Within HSE06, Ce15B8N25 (space group R-3c, No. 167) is found to have a calculated band gap of 0.58 eV.
RbAg2SbS4 (space group P3221) (on the r2SCAN+rVV10 structure) was studied in HSE06, where its calculated band gap equals 1.73 eV.
Within QSGW, HT-LiCoO2 (after r2SCAN+U structural relaxation) is found to have a calculated band gap of 4.53 eV.
zinc-blende InP (space group F-43m) was studied in r²SCAN, where its calculated band gap equals 1.03 eV. When it is measured, the band gap is 1.41 eV (direct).
Within HSE06, mullite-type PbAlO(BO3) is found to have a calculated band gap of 4.18 eV.
Within QSGW with the vertex, CdMoTeO6 (space group P-421m) (on the r2SCAN+rVV10 structure) is found to have a calculated band gap of 5.40 eV. When it is measured, the band gap is 3.59 eV (tetragonal).
Zn3P2S8 (space group P-4n2, No. 118) (r2SCAN-optimized structure) was studied in HSE06 with spin-orbit coupling, where its calculated band gap equals 3.46 eV. When it is measured, the band gap is 3.12 eV (optical).
Within evGW0, tetragonal CsAuI3 perovskite (at the r2SCAN+rVV10 geometry) is found to have a calculated band gap of 1.14 eV. In experiments on it, the band gap is 1.31 eV (mixed-valence double perovskite, direct).
M'-YTaO4 (space group P2/c) (on the r2SCAN structure) was studied in QSGW with the vertex, where its calculated band gap equals 7.06 eV. In the lab, it shows an optical gap of 5.1 eV (at an unstated temperature, from absorption and luminescence, on a powder).
Within HLE17, T′-Nd2CuO4 (after r2SCAN+U structural relaxation) (remark: 4f levels left out) is found to have a calculated band gap of 0.06 eV.
Within rev-vdW-DF2, rhombohedral Bi2Te3 is found to have a calculated band gap of 0.31 eV. In the lab, it shows a band gap of 0.13 eV (tetradymite-type, 300 K).
chalcopyrite CuInSe2 (space group I-42d, No. 122) was studied in r2SCANh, where its calculated band gap equals 0.70 eV. Measurements on it find a band gap of 1.02 eV (chalcopyrite, approximate).